monoclinic FeK2Ge3Se8 in P21
functional: vdW-DF3-opt2
length of lattice vector a: 7.396 angstrom
cell parameter along the b axis: 12.089 angstrom
unit-cell edge length c: 17.559 angstrom
crystallographic angle β: 96.53 °

WOCl4 in I4
functional: rev-vdW-DF2
length of lattice vector a: 8.487 angstrom
unit-cell edge length c: 3.896 angstrom
measured: a = 8.48, c = 3.99 Å

tetragonal SnGa4Ba4Se12 in P-421c
functional: LAK
length of lattice vector a: 13.968 angstrom
unit-cell edge length c: 6.627 angstrom
measured: a = 13.607, c = 6.51 Å (153 K, diffraction)

monoclinic V2ZnBa2O8 in P21/c
functional: rVV10
length of lattice vector a: 7.933 angstrom
cell parameter along the b axis: 16.276 angstrom
unit-cell edge length c: 6.226 angstrom
crystallographic angle β: 90.41 °